As measured, YPO4 (I41/amd) has a highest zone-centre phonon of 1058 cm⁻¹ (Raman). According to r2SCAN meta-GGA, YPO4 in I4_1/amd (remark: without LO-TO splitting) has a maximum zone-center phonon frequency (no LO-TO splitting) of 758 cm-1.

At the DFT-LDA level, K2SrPbGe2O7 in P3 shows a ΔHf of -2.05 eV per atom.

At the PET-OMAD-S (machine-learned potential) level, LiAgNaTaTe4 in P222 shows a ΔHf of -0.42 eV per atom.

At the r2SCAN-L level, ZrTiPd2Si2 in R3m (+2.4% (11-20) biaxial strain) shows a threshold energy for strong absorption (10 per micrometer) of 1.424 eV, a reflectance (589 nm) of 58.81 %, a real refractive index (589 nm) of 4.944, an Im(ñ) at 589 nm of 3.560, a real refractive index (193 nm) of 1.165 and an Im(ñ) at 193 nm of 2.433.

At the HSE06 hybrid DFT level, SnZn4SSe4 in R3m shows a computed band gap Eg of 0.00 eV.

At the r2SCAN meta-GGA level, Fe11Si5 in Pm-3m shows a unit cell dimension a of 5.535 Å, a mass density of 7.389 g/cm³ and an average nearest-neighbor distance of 2.383 Å.

According to DFT (PBEsol), TiV3Co4Ge4 in Pm has a ΔHf of -0.46 eV per atom.

According to HSE12s, Pb3O4 in Pbam (-0.5% (001) biaxial strain) has a computed min. direct gap of 2.722 eV and a reciprocal of the direction-averaged inverse hole effective mass of 0.621 m_e.

According to rev-vdW-DF2, TaWSSe3 in P-3m1 has a mean density of states in a window of roughly ±0.4 eV centred on EF of 0.334 states/eV per atom.

At the optB88-vdW level, Hf2Zr2CN3 in P3m1 (+1.5% biaxial strain in the (0001) plane) shows a mean density of states in a window of roughly ±0.2 eV centred on EF of 0.257 states/eV per atom.

At the MACE-MPA-0 (machine-learned potential) level, Ge5Si8C in R3m (-3% (0001) biaxial strain) shows a volume of 19.2 Å3/atom.

According to r2SCAN meta-GGA, Mg2Ta2O7 in C2/m (uniaxial strain ∥ [100]: -1%) has a first-shell Mg bond distance (max.) of 2.256 Å and a mean lateral strain ε_lat of 0.480 %.

At the HSE06 hybrid DFT level, SrAuP in P-6m2 (remark: doubtful: it includes the strain energy of another functional's geometry) shows a ΔHf of -0.96 eV per atom.

According to BEEF-vdW, VCrFe4 in F-43m (remark: doubtful) has a ΔHf of 0.12 eV per atom.

At the DFT (PBEsol) level, Ba3ZnP2O in P4/mmm (1.5 GPa) (remark: doubtful: the gap is so narrow that the bands may be inverted) shows a reciprocal of the direction-averaged inverse hole effective mass of 0.268 m_e.

At the r2SCAN meta-GGA level, Ni2Au2Sn3 in Amm2 (remark: without LO-TO splitting) shows a maximum zone-center phonon frequency (no LO-TO splitting) of 206 cm-1.